Simulation summary

r2SCAN+D3(BJ) run on MgPb2I6 [C2/m, No. 12], +3% uniaxial deformation along [010] (remark: without LO-TO splitting) finished: maximum zone-center phonon frequency (no LO-TO splitting) = 219 1/cm
r2SCAN+D3(BJ)-ATM run on CaTeO4 [P2/c, No. 13], lattice fixed to that of CaWO4 (remark: without LO-TO splitting) finished: maximum zone-center phonon frequency (no LO-TO splitting) = 835 1/cm
GGA-PBEsol run on CsYTe2 [R3m, No. 160] (remark: without LO-TO splitting) finished: maximum zone-center phonon frequency (no LO-TO splitting) = 179 1/cm
r²SCAN run on ordered Hg0.75Cd0.25Se [R3m, No. 160] (remark: without LO-TO splitting) finished: maximum zone-center phonon frequency (no LO-TO splitting) = 183 1/cm
MACE-MPA-0 (machine-learned potential) run on Cd3SnSe2Te2 [Fmm2, No. 42] (remark: without LO-TO splitting) finished: maximum zone-center phonon frequency (no LO-TO splitting) = 122 1/cm
SevenNet-l3i5 (machine-learned potential) run on BaCaAuAs [F-43m, No. 216] (remark: without LO-TO splitting) finished: maximum zone-center phonon frequency (no LO-TO splitting) = 120 1/cm
DFT-LDA run on IrCuAl2 [Fm-3m] (remark: without LO-TO splitting) finished: maximum zone-center phonon frequency (no LO-TO splitting) = 326 1/cm
r²SCAN run on B2NP [R3m, No. 160], (10-10) in-plane biaxial strain of +3% (remark: without LO-TO splitting) finished: maximum zone-center phonon frequency (no LO-TO splitting) = 931 1/cm
r²SCAN run on K2AgSbO4 [I-4, No. 82], lattice fixed to that of K2NaSbO4 (remark: without LO-TO splitting) finished: maximum zone-center phonon frequency (no LO-TO splitting) = 708 1/cm
HSE run on BaPdSn [P63/mmc] (remark: without LO-TO splitting) finished: maximum zone-center phonon frequency (no LO-TO splitting) = 169 1/cm
r²SCAN run on 211 MAX phase V2AlC, (11-20) in-plane biaxial strain of -1% (remark: without LO-TO splitting) finished: maximum zone-center phonon frequency (no LO-TO splitting) = 717 1/cm
r²SCAN run on PdFeOTe [P4/nmm, No. 129], -1% uniaxial deformation along [110] (remark: doubtful: it relaxed to a cell whose proportions differ from the given one's by over 8%; without LO-TO splitting) finished: maximum zone-center phonon frequency (no LO-TO splitting) = 545 1/cm
GGA-PBEsol run on NaLuPo2 [R-3m], +2.4% uniaxial strain along [11-20], other dimensions held (remark: without LO-TO splitting) finished: maximum zone-center phonon frequency (no LO-TO splitting) = 143 1/cm
GGA-PBEsol run on Cs3Bi2Br9 perovskite, (0001) in-plane biaxial strain of +1.5% (remark: without LO-TO splitting) finished: maximum zone-center phonon frequency (no LO-TO splitting) = 186 1/cm [measured: unstrained Cs3Bi2Br9 (trigonal (I), P-3m1): highest zone-centre phonon = 192 cm⁻¹ (powder, 300 K, Raman)]
vdW-DF run on BaSrAsBr [R3m] (remark: without LO-TO splitting) finished: maximum zone-center phonon frequency (no LO-TO splitting) = 158 1/cm
GGA-PBEsol run on Nb6NiPt [Pm-3, No. 200] (remark: without LO-TO splitting) finished: maximum zone-center phonon frequency (no LO-TO splitting) = 270 1/cm
r²SCAN run on HfTiMoCu [P4mm, No. 99], lattice fixed to that of HfTiMoPd (remark: without LO-TO splitting) finished: maximum zone-center phonon frequency (no LO-TO splitting) = 255 1/cm
CAM-B3LYP run on ordered BaSe0.25Te0.75 [Cmmm, No. 65] (remark: without LO-TO splitting) finished: maximum zone-center phonon frequency (no LO-TO splitting) = 122 1/cm
r²SCAN run on Ba2Bi3 [Immm, No. 71], (001) in-plane biaxial strain of -2% (remark: without LO-TO splitting) finished: maximum zone-center phonon frequency (no LO-TO splitting) = 112 1/cm
PBE0 run on Ba2MgTe2F2 [P-4m2, No. 115] (remark: without LO-TO splitting) finished: maximum zone-center phonon frequency (no LO-TO splitting) = 308 1/cm
r²SCAN run on CsYHgBr6 [P312, No. 149], P = 3 GPa (remark: without LO-TO splitting) finished: maximum zone-center phonon frequency (no LO-TO splitting) = 214 1/cm
GGA-PBEsol run on Au2CdSiTe4 [I-42m, No. 121] (remark: without LO-TO splitting) finished: maximum zone-center phonon frequency (no LO-TO splitting) = 328 1/cm
PET-OMat-S (machine-learned potential) run on ordered SrHgP0.5As0.5 [P-6m2, No. 187] (remark: without LO-TO splitting) finished: maximum zone-center phonon frequency (no LO-TO splitting) = 143 1/cm
MACE-MPA-0 (machine-learned potential) run on Ag3In2Ge [P6/mmm, No. 191] (remark: without LO-TO splitting) finished: maximum zone-center phonon frequency (no LO-TO splitting) = 183 1/cm